How well do first-principles methods describe UAsSe (P4/nmm)?

Lattice constant a. Calculations give 3.918 Å with PBEsol. In the lab it is 3.962 Å (ZrSiS type) and 3.981 Å (diffraction).